DFT results

According to PBE+D3, LiC (lithium carbide) (Immm, orthorhombic) (-2.4% biaxial strain in the (001) plane) has a volume of 11 Å³/atom. In experiments on unstrained LiC (Immm), the volume is 11.99 Å³/atom (diffraction).
At the GFN1-xTB (tight binding) level, ordered AlSb₀.₂₅P₀.₇₅ (P4̄3m, cubic) shows a bulk modulus of 73 GPa.